6H-silicon carbide, started as P63mc (form 2) by PBEsol (remark: without LO-TO splitting) => highest optical phonon frequency at Γ 936 cm-1 [measured: SiC (3C (zinc blende), F-43m): highest zone-centre phonon = 797.5 cm⁻¹ (292 K, FTIR reflectance)]
cubic niobium carbide, +1.6% biaxial strain in the (111) plane, other dimensions held by PET-OMat-S (machine-learned potential) (remark: without LO-TO splitting) => highest optical phonon frequency at Γ 453 cm-1 [measured: unstrained NbC (Fm-3m): zone-centre TO phonon = 17 THz (zone-centre optical mode, TO and LO not distinguished)]
PdAgSn₂ (P-3m1) by r2SCAN (remark: without LO-TO splitting) => highest optical phonon frequency at Γ 184 cm-1
2H-tin disulfide, +1% biaxial strain in the (0001) plane, other dimensions held by PET-OMat-S+D3(BJ) (machine-learned potential) (remark: without LO-TO splitting) => highest optical phonon frequency at Γ 328 cm-1 [measured: unstrained SnS2 (P-3m1): highest zone-centre phonon = 339 cm⁻¹ (single crystal, room-temperature far-infrared reflectivity)]
Al₃PN₂ (I-4m2) by PBEsol (remark: without LO-TO splitting) => highest optical phonon frequency at Γ 646 cm-1
TiCuAl (I4mm) by EAM (force field) (remark: doubtful: it relaxed to a cell whose proportions differ from the given one's by over 8%; without LO-TO splitting) => highest optical phonon frequency at Γ 261 cm-1
alpha-tin, -1% uniaxial strain along [111] by PBE (remark: without LO-TO splitting) => highest optical phonon frequency at Γ 181 cm-1 [measured: Sn (diamond cubic (alpha-Sn), Fd-3m): highest zone-centre phonon = 198 cm⁻¹ (film, 300 K, Raman spectroscopy)]
RuWMo₂ (Fm-3m) by PET-OMAD-S (machine-learned potential) (remark: without LO-TO splitting) => highest optical phonon frequency at Γ 183 cm-1